Within LDA, a (11-20) slab of InGaAsSb (R3m) (6.4 Å thin film) is found to have an avg. NN distance rNN of 2.549 Å, a film thickness t from the outermost nuclear positions of 5.128 Å and a closest atom–atom distance of 2.448 Å.
A two-dimensional (2D) nanosheet of ScNbPS2 (R3m) (2 layers thick) was studied in PBE+D3(BJ), where its N(E) within ~0.2 eV of EF equals 0.435 states/eV per atom.
Within PBEsol, Co2NiSi6 (P-3m1) is found to have a N(E) within ~0.2 eV of EF of 0.222 states/eV per atom.
Within WC, As substituting for C in zinc-blende TiC (F-43m) (1 in 16) (remark: doubtful) is found to have a total spin moment per cell of 0.483 Bohr magnetons and a maximum local spin moment of 0.022 Bohr magnetons.
Ca2HfSnO6 (P21/c) was studied in SevenNet-l3i5+D3(BJ) (machine-learned potential), where its B0 equals 161 GPa.
Within HSE06, Sn substituting for Sb (site 2 of 3) in a sheet of BiSb3S3Te3 (1 in 6) is found to have a calculated E_gap (HOMO-LUMO) of 0.000 eV.
Within PBEsol, TaW2N3 (R32) is found to have a ρ of 15.91 g/cm^3, an avg. NN distance rNN of 2.192 Å, a cell parameter a of 4.982 Å, a cell length c of 8.601 Å, a mean interatomic distance between tungsten and its 6 nearest neighbouring atoms of 2.193 Å and a mean interatomic distance between tantalum and its 6 nearest neighbouring atoms of 2.195 Å.
A (10-10) slab of HfTa2C3 (P-3m1) (8.3 Å thin film) was studied in PBEsol, where its avg. NN distance rNN equals 2.082 Å, its film thickness t from the outermost nuclear positions equals 7.022 Å and its closest atom–atom distance equals 1.985 Å.
Within vdW-DF-cx, the point defect Cl_S (site 2 of 3) in Ga8Se5S3 (P1) (1 of 6 replaced) (remark: doubtful: the moment doesn't fit the electron count, so bands are partly filled on this k-mesh) is found to have a total spin moment per cell of 0.556 Bohr magnetons and a maximum local spin moment of 0.097 Bohr magnetons.
Within r2SCAN, TiNiSi4 (P4/mmm) is found to have a V/N of 15 Å^3/atom.
Within RPBE, a (110) slab of Ca4ZnO5 (I4/m) (10.6 Å thin film) (remark: doubtful: it includes the strain energy of another functional's geometry) is found to have a surface energy per unit area of 1.1 J m⁻².
A two-dimensional (2D) nanosheet of In8Te2Se5S (Pm) (2 layers thick) was studied in PBE+D3(BJ) (remark: doubtful), where its E_vac − E_VBM equals 5.5 eV.
The (100) surface of Ga2Al3P3As2 (Imm2) (7.9 Å film) was studied in PBE, where its E_vac − E_VBM equals 5.4 eV.
The point defect H_i^0 in epsilon-zirconium dihydride (I4/mmm) (calculated in a cell of 24 atoms) was studied in r2SCAN, where its N(E) within ~0.4 eV of EF equals 0.238 states/eV per atom.
Within r2SCAN, a (111) slab of LuGa3 (Pm-3m) (9.6 Å thin film) is found to have an electron work function of 4.1 eV.
Within PBE, a (100) slab of Fe3Ni2 (C2/m) (5.8 Å thin film) is found to have an avg. NN distance rNN of 2.368 Å, a film thickness t from the outermost nuclear positions of 4.400 Å and a closest atom–atom distance of 2.315 Å.
Ta3Mn3Sn2 (P-6m2) was studied in PBE, where its total magnetic moment per atom equals 0.6 μB per atom.
A (11-20) slab of WCr2P3 (P-6m2) (9.3 Å thin film) was studied in PBEsol (remark: doubtful), where its N(E) within ~0.2 eV of EF equals 1.077 states/eV per atom.
Within PBEsol, the (010) surface of SnSiO4 (Cmmm) (12.9 Å film) is found to have an E_vac − E_VBM of 7.3 eV.
Within AM05, a (10-10) slab of yttrium fluoride (P-3m1) (17.0 Å thin film) is found to have an E_vac − E_VBM of 8.9 eV.
Within PBEsol, the (10-10) surface of NaLi2H3 (P-3m1) (13.1 Å film) is found to have a film thickness t from the outermost nuclear positions of 12.24 Å and a closest atom–atom distance of 1.716 Å.
Within PBEsol, the (010) surface of IrPd3 (P21/m) (7.7 Å film) is found to have an avg. NN distance rNN of 2.616 Å, a film thickness t from the outermost nuclear positions of 5.837 Å and a closest atom–atom distance of 2.526 Å.
Within PBEsol, the point defect Va_Si^0 (8-fold site) in LaMg4Si3 (P4/mmm) (calculated in a cell of 32 atoms) is found to have an average outward breathing displacement of the defect's nearest neighbours of -0.094 Å and a largest host-atom relaxation distance of 0.094 Å.
Within PBEsol, MgZnSi2O6 (Cm) is found to have a ΔHf of -2.6 eV atom⁻¹.
A two-dimensional (2D) nanosheet of BiSbSe2Te was studied in PBE0@PBE, where its electron affinity equals 4.4 eV.
Within PBEsol, a (100) slab of InGaAlAs3 (Imm2) (8.2 Å thin film) is found to have a surface energy per unit area of 0.7 J m⁻².
Within rev-vdW-DF2, Co2PtNi (Pmmm) is found to have a N(E) within ~0.4 eV of EF of 1.205 states/eV per atom, a spin polarisation of the electronic states near the Fermi level of -63.85 % and a maximum local spin moment of 1.735 Bohr magnetons.
Within PBEsol, the point defect Cu_In^0 (4-fold site) in CuIn5Se8 (F-43m) (calculated in a cell of 28 atoms) is found to have a N(E) within ~0.4 eV of EF of 0.465 states/eV per atom.
The point defect W_Ge^0 in WGe2SiO8 (Immm) (calculated in a cell of 24 atoms) was studied in PBEsol, where its N(E) within ~0.4 eV of EF equals 0.299 states/eV per atom.
Within AM05, CuAu-type NiPt is found to have a total magnetic moment per atom of 0.5 μB per atom. In the lab, Ni0.5Pt0.5 (alloy, Fm-3m) shows a saturation moment per atom of 0.22 μB (average moment per atom).
The point defect Ag_Cu in CuIrAl (Pmmm) (1 of 8 replaced) was studied in PBEsol, where its ΔE_sub equals 0.3 eV.
AlGa3N4 (P-43m) was studied in r2SCAN, where its B0 equals 201 GPa.